Simulation summary

Hf₂CoN (Cmcm) (uniaxial [010] strain of -0.8%) was studied in DFT-r2SCAN, where its lowest optical phonon at the zone centre (negative if imaginary) equals 30.99 cm⁻¹.

La2PdIrIn4 (Amm2) was studied in DFT-HSE06, where its bulk modulus equals 83 GPa.

Within DFT-PBEsol, Sr₂InBiO₆ (C2/m) is found to have a volume of 14.2 Å³ per atom.

Within DFT-PBEsol, BeZnS₂ (Pmn2₁) is found to have a formation energy of -0.95 eV per atom.

SrAlSnH (P3m1) was studied in PBEsol+D3(BJ), where its electron effective mass equals 0.32 electron masses.

Within MACE-MPA-0 (machine-learned potential), In2ZnHfN4 (Pm) is found to have a shear modulus (Hill average) of 48.03 GPa, a Young's modulus (Hill average) of 127.4 GPa, a Poisson's ratio (Hill average) of 0.326, a longitudinal speed of sound in a polycrystal of 5.025 km/s, a transverse speed of sound in a polycrystal of 2.552 km/s and an elastic Debye temperature of 346.0 K.

Within PBEsol+DMFT, VCrC (P3m1) is found to have a calculated band gap of 0.00 eV.

MoGaO₄ (Cmmm) was studied in DFT-r2SCAN, where its volume equals 10.4 Å³ per atom.

Ba3NiO4 (R-3c) was studied in rigid-ion Morse (force field) (remark: without LO-TO splitting), where its highest zone-center phonon equals 634 cm⁻¹.

BeCdGeS₃O (P1) (-2% (010) biaxial strain) was studied in DFT-PBEsol, where its lowest optical phonon at the zone centre (negative if imaginary) equals 78.98 cm⁻¹, its mean electronic relative permittivity equals 6.074 and its long-wavelength refractive index (mean over directions) equals 2.464.

HfTiWCu (Imm2) was studied in DFT-r2SCAN, where its density of states within about 0.4 eV of the Fermi level equals 0.709 states/eV per atom and its highest zone-centre vibration of the computed cell equals 249.7 cm⁻¹.

Within DFT-PBEsol, ordered Mg₀.₂Hg₀.₈Se₀.₂Te₀.₈ (Imm2) is found to have a volume of 33.1 Å³ per atom.

anatase TiO2 (I41/amd) (-1% biaxial strain in the (100) plane) was studied in GFN1-xTB (tight binding), where its volume equals 10.1 Å³ per atom. As measured, unstrained TiO2 (I41/amd) has a volume of 11.37 Å³/atom (298 K, diffraction).

Nb (Fddd) (-0.75% (010) biaxial strain) was studied in DFT-r2SCAN, where its density of states within about 0.2 eV of the Fermi level equals 1.059 states/eV per atom, its mean Fermi velocity equals 5.828 10⁵ m/s, its energy relative to the unstrained cell equals 1.351 meV/atom and its mean in-plane stress, positive in tension equals -1.562 GPa.

Within DFT-HSE06, In3Al4P4As3 (R3m) (on the lattice of In3Ga4P4As3) is found to have a calculated smallest direct gap of 1.704 eV.

Ru₃Pt (Pm3̄m) was studied in DFT (LDA), where its volume equals 13.5 Å³ per atom.